Crystal & Space group & Case & Functional & Remark & Result & expt. \\
\hline
Cu2HgSiS4 & I-42m & at 8 GPa & r2SCAN & - & average electron effective mass 0.21 mₑ & - \\
Cu$_5$Ru & Cmmm, No. 65 & at 5 GPa & SevenNet-l3i5 (machine-learned potential) & - & B$_0$ 191 GPa & - \\
1T-GeS$_2$ & P-3m1, No. 164 & - & r2SCAN-L & doubtful: it includes the strain energy of another functional's geometry & heat of formation -0.27 eV atom⁻¹ & GeS2 (P21/c): formation enthalpy -125 kJ/mol (at 298 K, by fluorine bomb calorimetry) \\
Sc4RhAg3 & P4/mmm & - & AM05 & doubtful: it includes the strain energy of another functional's geometry & heat of formation -0.45 eV atom⁻¹ & - \\
BaSr2Hg4 & Immm & - & HSE06 & - & near-Fermi-level density of states (DOS, window half-width ≈ 0.2 eV) 0.694 states/eV per atom & - \\
BiSbTe$_3$ & - & freestanding sheet, +2% uniaxial strain along a shortest lattice vector & PBEsol+D3(BJ) & - & calculated lowest direct bandgap 0.916 eV & - \\
Sr2GeS3 & C2/c & on the lattice of Sr2SnS3 & r2SCAN & doubtful & directionally averaged hole effective mass (harmonic mean) 1.776 mₑ & - \\
CH$_8$N$_4$O$_4$S & P-1, No. 2 & - & r2SCAN+D3(BJ) & - & mean atomic volume 8.5 Å³ per atom & - \\
MgSn5O6 & P4mm & +1% biaxial strain in the (001) plane & rev-vdW-DF2 & - & mean atomic volume 18.1 Å³ per atom & - \\
AlO$_4$W & Cmmm, No. 65 & - & HSE06 & - & near-Fermi-level density of states (DOS, window half-width ≈ 0.2 eV) 0.056 states/eV per atom & - \\
Ti6MnCo & I4/mmm & at 3 GPa & PBEsol & - & near-Fermi-level density of states (DOS, window half-width ≈ 0.2 eV) 1.149 states/eV per atom & - \\
CoNiPt$_2$W$_2$ & P4mm, No. 99 & on the lattice of Fe2CoPt2Ni & PBEsol & - & near-Fermi-level density of states (DOS, window half-width ≈ 0.2 eV) 0.982 states/eV per atom; spin polarization near the Fermi level -44.35 %; modulus of rigidity (Hill average) 179.3 GPa; Young's modulus (Voigt–Reuss–Hill average) 471.3 GPa; c$_{11}$ 718.2 GPa; c$_{12}$ 225.6 GPa & - \\
C$_{10}$H$_{16}$O$_5$ & P1, No. 1 & at 2 GPa & HSE06+D3(BJ) & - & calculated lowest direct bandgap 7.495 eV & - \\
Fe$_4$Pd$_3$Pt$_2$ & Imm2, No. 44 & - & r2SCAN & - & mean atomic volume 14.0 Å³ per atom & - \\
Nb$_2$PdS$_4$ & C2/m, No. 12 & - & PET-MAD-S 1.6 (machine-learned potential) & - & B$_0$ 87 GPa & - \\
ordered GaTe$_{0.5}$Se$_{0.5}$ & P-6m2, No. 187 & - & LDA & doubtful & average electron effective mass 0.27 mₑ & - \\